1. Fe3(H2PO4)(PO4)(OH)5·H2O in Cm: LDA+U, by the generalised Bloch theorem GBT spin-spiral energy gain ΔE vs. the lowest collinear state 5.1 meV per magnetic atom
2. orthorhombic Tl2PtS2 in #71: r²SCAN average volume per atom 24.6 Å3/atom
3. rhombohedral Ce2Mn2Zn15 in #166: r²SCAN site magnetic moment (max.) 3.92 Bohr magnetons, magnetisation μ0M 0.00 T, magnitude of the spin polarisation P at the Fermi energy 0.0 %, energy of the lowest non-ferromagnetic order relative to the ferromagnetic state -17 meV per magnetic atom
4. rhombohedral thallium iodide in #148: HSE06 calculated bandgap energy 2.56 eV [experimental value: TlI (Cmcm): band gap 2.79 eV]
5. triclinic Si2O3(OH)2·2H2O in #1: r2SCAN+rVV10 average volume per atom 10.8 Å3/atom
6. KNaNi2O4 in Pmm2: r2SCAN+U ρ_calc 3.85 g cm⁻³
7. rhombohedral K2NiPdF6 in #155: r2SCAN+U formation enthalpy -2.40 eV per atom
8. cubic HfMn in #221: r²SCAN ρ_calc 10.86 g cm⁻³, energy relative to competing phases 142 meV per atom, cohesive energy per atom 4.80 eV per atom, DOS at the Fermi level 1.65 per eV per atom
9. tetragonal NaOs2P2 in #139: r²SCAN formation enthalpy -0.42 eV per atom
10. triclinic CrTiSiO5 in #2: r2SCAN+U transport spin polarization for the optimal current direction 0.0 %, largest altermagnetic band splitting 0.00 eV, average AM spin splitting 0.000 eV
11. rhombohedral digadolinium carbide in #166: r2SCAN+rVV10 magnetization M 5.18 μ_B/atom [experimental value: saturation moment per atom 5.2 μB (anti-CdCl2-type layered rhombohedral, single crystal, 2 K, vibrating sample magnetometry)]
12. hexagonal K5AgBi2 in #194: r²SCAN ρ_calc 3.55 g cm⁻³, energy relative to competing phases 10 meV per atom, cohesive energy per atom 1.92 eV per atom